Crystal  Symmetry  Case  Method  Result  lab value
silicon-XII  -  (0001) biaxial strain, ε = -1%  SevenNet-0 (machine-learned potential)  lowest zone-center optical phonon frequency (negative if imaginary) 107.4 cm⁻¹  -
zincblende gallium nitride  F$\bar{4}$3m  -  GFN1-xTB (tight binding)  empirically predicted hardness H$_V$ 8.219 GPa; longitudinal sound velocity v$_l$ (polycrystalline) 5.616 km s⁻¹; transverse acoustic velocity v$_T$ in polycrystalline form 3.179 km s⁻¹; elastic-constant Debye temperature T$_D$ 448.7 K  Knoop hardness 1830 kgf/mm² (zincblende); GaN (P63mc): longitudinal speed of sound 7.8 km/s (from the single-crystal elastic constants), transverse speed of sound 4.444 km/s (single crystal, average of measured single-crystal elastic constants), Debye temperature 600 K (298 K)
PtNi$_3$Ge$_2$Si$_2$  Pm  -  LDA  electronic density of states near the Fermi level (within about 0.4 eV) 0.301 states/eV per atom  -
molybdenum mononitride  P6$_3$/mmc  -  PBE+D2  electronic density of states near the Fermi level (within about 0.2 eV) 0.399 states/eV per atom  -